DFT results

Q: What does MS2 give for BaLa2In2Se7 (#55)?
A: The formation enthalpy is -1.5 eV per atom.

Experiment gives CeN (Fm-3m) a band gap of 0 eV (a metal, no gap).
Q: What does r²SCANh give for rock-salt cerium mononitride?
A: The computed band-gap energy is 0.0 eV.

Q: What does RPBE give for vacancy-ordered double perovskite rubidium hexabromostannate(IV) (#225)?
A: The computed band-gap energy is 1.6 eV.

In the lab, Cr3Si (Pm-3n) shows a formation enthalpy of -138.1 kJ/mol.
Task: estimate the r²SCAN result for Cr3Si (trichromium silicide) (#223).
Answer: formation enthalpy -0.2 eV per atom

Q: What does r²SCAN give for BaPd(IO3)4 (#1)?
A: The lattice parameter a is 5.844 angstrom, the b-axis length is 7.376 angstrom, the lattice constant c is 8.102 angstrom, the ∠(a, c) is 94.35 degrees and the γ is 112.72 degrees.

As measured, CaSi2O5 (C2/c) has a bulk modulus of 178.2 GPa (single crystal, single-crystal X-ray diffraction to 5.9 GPa).
Q: What does r²SCAN, Reuss's bound, as under hydrostatic pressure give for titanite-type CaSi2O5 (C2/c)?
A: The bulk elastic modulus is 175 GPa.

Measurements on AgCl (Fm-3m) find a = 5.55 Å.
Q: What does HSE give for rock-salt AgCl (Fm-3m)?
A: The lattice parameter a is 5.613 angstrom.

Task: estimate the B3LYP result for LiSrAl3N4 (strontium lithium aluminum nitride) (#2).
Answer: lattice parameter a 5.869 angstrom, b-axis length 7.509 angstrom, lattice constant c 9.956 angstrom, interaxial angle alpha 83.80 degrees, ∠(a, c) 76.90 degrees and γ 79.64 degrees

Measurements on ZrS2 (P-3m1) find a formation enthalpy of -577.39 kJ/mol (α, 298 K).
Q: What does rev-vdW-DF2 give for 1T-zirconium(IV) sulfide?
A: The formation enthalpy is -1.6 eV per atom.

As measured, CuWO4 (P-1) has an ordered moment of 0.67 μB (for Cu).
Task: estimate the r²SCAN+rVV10 result for triclinic CuWO4 (P-1).
Answer: spin contribution to the Cu magnetic moment 0.68 μ_B

Q: What does revPBE give for Na2Ga2GeS6 (#43)?
A: The formation enthalpy is -0.8 eV per atom.

In experiments on FeF2 (P42/mnm), the formation enthalpy is -712 kJ/mol (298 K, thermochemical tables).
Q: What does PBE+U give for rutile ferrous fluoride?
A: The formation enthalpy is -2.6 eV per atom.

Experimentally, PdSe2 (Pbca) has a band gap of 0.49 eV (layered pentagonal, 300 K, photoconductor spectral response).
Q: What does HSE06 with spin-orbit coupling give for orthorhombic PdSe2 (Pbca) (on the r2SCAN+rVV10 structure)?
A: The computed band-gap energy is 0.6 eV.

In experiments on WSe2 (P63/mmc), a = 3.282, c = 12.96 Å (2H hexagonal, quoted from earlier work).
Q: What does PBE+D3 give for 2H-tungsten(IV) selenide?
A: The lattice parameter a is 3.279 angstrom and the lattice constant c is 12.786 angstrom.

Task: estimate the B3LYP result for KSbSe2 (#2) (geometry from r2SCAN plus rVV10 nonlocal correlation).
Answer: computed smallest valence-to-conduction band separation at the same k-point 2.53 eV

Measurements on Nd2Te3 (Pnma) find a volume of 31.72 Å³/atom (153 K, diffraction).
Q: What does GGA-PBE give for Nd2Te3 (neodymium sesquitelluride) (#62)?
A: The cell volume per atom is 33 Å3/atom.

In experiments on CdO (Fm-3m), the Debye temperature is 255 K (NaCl structure, diffraction, divalent-ion scattering factors, X-ray Debye-Waller factors).
Q: What does GGA-PBE give for CdO (Fm-3m)?
A: The longitudinal elastic wave velocity is 4.86 km s⁻¹, the shear-wave speed is 2.38 km s⁻¹ and the Debye characteristic temperature is 333 K.

Measurements on Ba5Nb4O15 (P-3m1) find a band gap of 3.59 eV (powder, UV-vis diffuse reflectance).
Q: What does r²SCANh give for hexagonal perovskite Ba5Nb4O15?
A: The computed band-gap energy is 4.0 eV.

Q: What does B3LYP give for bismuthinite (bismuth trisulfide) (remark: of the electrons alone, at long wavelengths)?
A: The refractive index n is 2.86 and the birefringence is 0.862.

Q: What does vdW-DF2 give for α-KYbW?
A: The spin contribution to the Yb magnetic moment is 0.84 μ_B.

When KBiSe2 (R-3m) is measured, a = 4.264, c = 23.029 Å (298 K, synchrotron powder diffraction).
Task: estimate the rev-vdW-DF2 result for beta-KBiSe2.
Answer: lattice parameter a 4.275 angstrom and lattice constant c 22.931 angstrom

In the lab, KNO3 (Pnma) shows a formation enthalpy of -117.76 kcal/mol (niter, 298 K).
Task: estimate the B3LYP result for nitrate of potash phase II.
Answer: formation enthalpy -1.0 eV per atom

Measurements on ZrN (Fm-3m) find a cohesive energy of 7.51 eV per atom (cubic, atomization energy from thermochemical data at 298 K).
Task: estimate the RPA result for rock-salt zirconium mononitride (#225) (at the r2SCAN geometry).
Answer: crystal cohesive energy 7.20 eV per atom

Experiment gives K2CrO4 (Pnma) a = 5.92 Å (oP28, on the paper's own axes).
Q: What does revPBE+D3 give for β-potassium chromate(VI)?
A: The lattice parameter a is 7.726 angstrom, the b-axis length is 5.965 angstrom and the lattice constant c is 10.500 angstrom.